Computed values

With GFN1-xTB (tight binding), we obtain for Sn2Ge3Si3 [Cm] ([001] axis strained uniaxially by -0.8%) an E_strain of 0.344 meV per atom and a stress along the uniaxial loading direction (positive for tension) of -0.540 GPa.

Calculations on Ga2AsSb [Pmm2] (+2% biaxial strain in the (001) plane, other dimensions held) with PBE yield an average nearest-neighbor distance of 2.587 angstrom, a shortest Sb–neighbor distance in the first coordination shell of 2.674 angstrom and a d_max from Sb to its first coordination shell of 2.734 angstrom.

With LDA, we obtain for ZrMoSi2 [R-3m] an atomic volume of 16.6 Å3/atom.

With r²SCAN, we obtain for Cs2NaCoF6 [Fm-3m] a total magnetic moment per atom of 0.40 Bohr magnetons per atom.

With PBEsol, we obtain for beta-Si3N4 [P63/m] (P63/m starting geometry) an atomic volume of 10.5 Å3/atom. As measured, it has a volume of 10.39 Å³/atom (200 K, diffraction).

With PBE, we obtain for W2GeSi3 [Imma] a DOS within ~0.4 eV of E_F of 0.173 states/eV per atom.

With HSE06, we obtain for a sheet of GdLaBr6 (on the lattice of GdYBr6) a theoretical bandgap energy of 5.21 eV.

With r²SCAN, we obtain for Ti4Si3Ge [P2/m] a DOS within ~0.2 eV of E_F of 0.493 states/eV per atom.

Calculations on alumotantite (AlTaO4) ((010)-plane biaxial strain: -0.8%) with HSE06 yield a theoretical direct gap E_g,dir of 5.017 eV.

Calculations on TlInS2-III [P63/mmc] with PW91 yield a theoretical bandgap energy of 0.22 eV. Measurements on TlInS2 (monoclinic layered, C2/c) find a band gap of 2.23 eV (300 K, optical measurements).

With WC, we obtain for NbCo2 [Fd-3m] a DOS within ~0.2 eV of E_F of 1.549 states/eV per atom.

Calculations on Sr2Fe2O5 [P4/mmm] (ferromagnetic (100) planes stacked antiferromagnetically) with PBE yield an atomic volume of 12.9 Å3/atom. Experimentally, Sr2Fe2O5 (Ima2) has a volume of 13.57 Å³/atom (diffraction).

With BLYP, we obtain for a 2D form of SrHfTe6 (isotropic in-plane strain of +2%) a DOS within ~0.2 eV of E_F of 0.552 states/eV per atom, an E_strain of 8.274 meV per atom and an average in-plane stress (tensile positive) of 2.237 N/m.

Calculations on Ag2CuSn [Pmm2] (-1% biaxial strain in the (001) plane) with PBE yield an atomic volume of 17.8 Å3/atom.

Calculations on ScInN2 [P3m1] with MACE-MPA-0 (machine-learned potential) yield a bulk elastic modulus of 110 GPa.

Calculations on A-type Sc2O3 with PBE0 yield a theoretical bandgap energy of 5.98 eV. In the lab, Sc2O3 (Ia-3) shows a band gap of 5.7 eV.

Calculations on Na3BrI2 [P4/mmm] with PBEsol yield an atomic volume of 29.4 Å3/atom.

With r²SCAN, we obtain for HfRh3 [Pm-3m] ((001)-plane biaxial strain: -1.2%) a ρ_calc of 13.64 g/cc, an average nearest-neighbor distance of 2.735 angstrom, a shortest Hf–neighbor distance in the first coordination shell of 2.735 angstrom, a d_max from Hf to its first coordination shell of 2.769 angstrom and an ε_⊥ (normal to the (001) plane) of 1.217 %.

Calculations on ScTiN2 [Pmmn] with RPBE yield an E_form of -1.63 eV per atom.

With PBEsol, we obtain for HgZnTe2 [P3m1] an a-axis length of 4.435 angstrom, a c lattice constant of 7.326 angstrom, a ρ_calc of 6.936 g/cc and an average nearest-neighbor distance of 2.685 angstrom.

With PBE, we obtain for InGaAl2O6 [R3] (-0.5% biaxial strain in the (0001) plane) an atomic volume of 9.9 Å3/atom.

With PBEsol, we obtain for W3CP2 [R32] a lowest Γ-point phonon frequency excluding acoustic modes (imaginary reported as negative) of 125.4 cm-1.

With SevenNet-0 (machine-learned potential), we obtain for Li3LaPSb [P3m1] a bulk elastic modulus of 50 GPa.

With GW (G0W0@PBE), we obtain for LaYSc2O6 [Cm] a theoretical bandgap energy of 4.87 eV.

Calculations on Hf2ZrNbO8 [Pmm2] ((001)-plane biaxial strain: -1%) with PBEsol yield a theoretical bandgap energy of 0.00 eV.

With RPBE, we obtain for Mo an atomic volume of 16.0 Å3/atom. In experiments on Mo (Im-3m), the volume is 15.59 Å³/atom (diffraction).

Calculations on TaMo2CN2 [P-6m2] (keeping the TaNb2CN2 lattice) with LDA yield a theoretical bandgap energy of 0.00 eV.

With PBE+D3(BJ), we obtain for Mo2Re2S5Se3 [Pm] (+1.5% [010]/[001] shear strain) a shearing stress of 0.359 GPa.

Calculations on low cristobalite (SiO2) with revPBE (remark: doubtful: it includes the strain energy of another functional's geometry) yield an energy relative to the P6522 phase of -3.15 meV per atom.

With PBEsol, we obtain for HfSn3O8 [P-42m] (at a pressure of 4 GPa) a direction-averaged hole mass m_h (harmonic mean) of 1.308 m_e.

Calculations on BaLaGaO4 [I4mm] with PBE yield a bulk elastic modulus of 113 GPa.

Calculations on Hg2ZnSe2Te [Immm] with LDA yield an atomic volume of 22.3 Å3/atom.